First-principles data

| Compound | Symmetry | Case | Theory | Computed E_gap [eV] | expt. |
|---|---|---|---|---|---|
| Bi4GeTe7 | P-3m1, No. 164 | +0.5% biaxial strain parallel to (0001) | HSE06@PBE | 0.61 | unstrained Bi4GeTe7 (layered, alternating Bi2Te3 quintuple and GeBi2Te4 septuple layers, PbBi4Te7 type, P-3m1): band gap 0.17 eV (single crystal, 23 K, ARPES) |